Computed values

r2SCAN run on orthorhombic WO₃ (space group Pbcn, no. 60), under 4 GPa finished: cell volume per atom = 13 A^3/atom [experiment: WO3 (P21/c) at ambient pressure: volume = 13.22 Å³/atom (diffraction)]
PBEsol run on Co₄PtAl₅ (space group P4/mmm, no. 123), (001) plane strained biaxially by -0.8% finished: cell volume per atom = 12 A^3/atom
PBEsol run on Cs₂SnBrCl₃I₂ (space group Amm2, no. 38) finished: cell volume per atom = 37 A^3/atom
r2SCAN run on Al₂PAs (space group P3̄m1, no. 164) finished: cell volume per atom = 17 A^3/atom
HSEsol run on HfRh₄In₂Si (space group P4/mmm, no. 123), (001) plane strained biaxially by +1% finished: cell volume per atom = 15 A^3/atom
PBEsol run on MnCoB₂ (space group Pmc2₁, no. 26), under 6 GPa finished: cell volume per atom = 8 A^3/atom
r2SCAN run on CoNiSi₂ (space group Pmc2₁, no. 26), (001) plane strained biaxially by -0.5% finished: cell volume per atom = 12 A^3/atom
PET-OMat-S+D3(BJ) (machine-learned potential) run on W₃S₂Se₂Te₂ (space group P3m1, no. 156), under 0.5 GPa finished: cell volume per atom = 21 A^3/atom
rVV10 run on SbI₃ (space group P3̄1m, no. 162) finished: cell volume per atom = 41 A^3/atom [experiment: SbI3 (R-3): volume = 42.20 Å³/atom (diffraction)]
SevenNet-0 (machine-learned potential) run on Nb₁₀FeCo (space group I4/mmm, no. 139) finished: cell volume per atom = 17 A^3/atom
r²SCAN+D3(BJ) run on C₄H₈N₁₀O₈ (space group P1̄, no. 2), under 1 GPa finished: cell volume per atom = 9 A^3/atom [experiment: C4H8N10O8 (P-1) at ambient pressure: volume = 9.79 Å³/atom (296 K, diffraction)]
r²SCAN+D3(BJ)-ATM run on C₄Br₄S₃ (space group P1̄, no. 2), (010) plane strained biaxially by +1.5% finished: cell volume per atom = 23 A^3/atom
SevenNet-0 (machine-learned potential) run on Zn₂SnGeAs₄ (space group Ama2, no. 40) finished: cell volume per atom = 25 A^3/atom
PBEsol run on WMo₄Ni (space group P3m1, no. 156) finished: cell volume per atom = 15 A^3/atom
HSE06+D3 run on LiTlO (space group P6₃mc, no. 186) finished: cell volume per atom = 16 A^3/atom
SevenNet-l3i5 (machine-learned potential) run on LaPdInGa₂ (space group Imm2, no. 44), (100) plane strained biaxially by +3% finished: cell volume per atom = 22 A^3/atom
PET-OMAD-S (machine-learned potential) run on Ru₅RhPt₂ (space group P3m1, no. 156), uniaxial [112̄0] strain of +2.25% finished: cell volume per atom = 14 A^3/atom
HSE06 run on Ba₂PbBr₃I₃ (space group P6̄, no. 174) finished: cell volume per atom = 36 A^3/atom
HSE06 run on NbW2CoAl2 (space group Pmma) finished: cell volume per atom = 15 A^3/atom
r2SCAN run on SrCaIrAuIn₄ (space group P1, no. 1) finished: cell volume per atom = 24 A^3/atom
r²SCAN+D4 run on C₂H₁₂N₁₂O₄ (space group C2/c, no. 15), under 3 GPa finished: cell volume per atom = 8 A^3/atom [experiment: C2H12N12O4 (C2/c) at ambient pressure: volume = 9.21 Å³/atom (173 K, diffraction)]
PBEsol run on MoNi7 (space group P-6m2), +0.5% biaxial strain in the (0001) plane finished: cell volume per atom = 11 A^3/atom
r2SCAN run on HgZn₄Te₅ (space group R3m, no. 160), uniaxial [0001] strain of +1% finished: cell volume per atom = 30 A^3/atom
EAM (force field) run on Co₂PdPtNi₅ (space group P1̄, no. 2), P1̄ ordered phase, 0% dissimilar pairs finished: cell volume per atom = 12 A^3/atom